Calculated properties

[PBEsol+U] EuMg2Au [Cmcm]: net magnetization = 1.8 μB per atom
[r2SCAN meta-GGA] Na2HgSiS4 [I-42m], -1.5% uniaxial strain along [110]: strain energy per atom = 1.070 meV atom⁻¹, uniaxial normal stress (compression negative) = -0.952 GPa
[TASK] InS [Pnnm] (remark: doubtful: the result may owe much to the strain of another method's geometry): theoretical smallest valence-to-conduction band gap at the same k-point = 2.651 eV [expt.: smallest direct gap = 2.58 eV (orthorhombic, single crystal, 10 K, optical absorption)]
[PBEsol+SOC] PrMnSi [P4/nmm], lattice parameters set to PrRhSi values: density of states within about 0.2 eV of the Fermi energy = 2.718 states/eV per atom, maximum site-projected spin moment = 1.876 Bohr magnetons, largest single-atom μ_orb (magnitude) = 1.299 Bohr magnetons [expt.: unstrained PrMnSi (Pmmn): ordered moment = 2.86 μB (for Mn, 2 K, neutron powder diffraction)]
[r2SCAN meta-GGA] GaAlP2 [Cm]: calculated density = 3.225 g cm⁻³, mean nearest-neighbour (NN) spacing = 2.364 angstrom, lattice parameter a = 14.34 angstrom, lattice parameter b = 3.856 angstrom, lattice parameter c = 6.674 angstrom, conventional unit cell angle β = 117.7 °
[GGA-PBEsol] Ba2Mg3Ge [R-3m]: density of states within about 0.2 eV of the Fermi energy = 0.694 states/eV per atom
[SOGGA11] Au3Zn [P4/mmm]: density of states within about 0.2 eV of the Fermi energy = 0.286 states/eV per atom, average Fermi velocity = 11.10 10⁵ m/s, isotropically averaged Drude plasma energy = 8.374 eV, ω_p (basal plane) = 8.481 eV, intraband plasma energy for polarisation parallel to the c axis = 8.155 eV, directionally averaged resistivity–mean free path product = 8.995 10⁻¹⁶ Ω m²
[MACE-MPA-0 (machine-learned potential)] BaPt2Ni [R-3m]: E_form = -0.4 eV per atom
[r2SCAN+rVV10] H2Ba2SOI2 [Cm] (remark: without LO-TO splitting): highest-frequency Γ mode without LO–TO splitting = 3524 cm⁻¹
[DFT-LDA] La3YIn2Se3S3 [Cm]: density of states within about 0.4 eV of the Fermi energy = 0.482 states/eV per atom
[SevenNet-0 (machine-learned potential)] TlGa3Al2Sb6 [P3m1]: modulus of rigidity (Hill average) = 13.47 GPa, Young's modulus (Voigt–Reuss–Hill average) = 36.54 GPa, C11 = 59.80 GPa, C12 = 33.85 GPa, C13 = 31.65 GPa, C33 = 68.92 GPa
[GGA-PBEsol] MgZnO2 [P-3m1], -0.5% strain applied along the [0001] axis (remark: without LO-TO splitting): highest-frequency Γ mode without LO–TO splitting = 646 cm⁻¹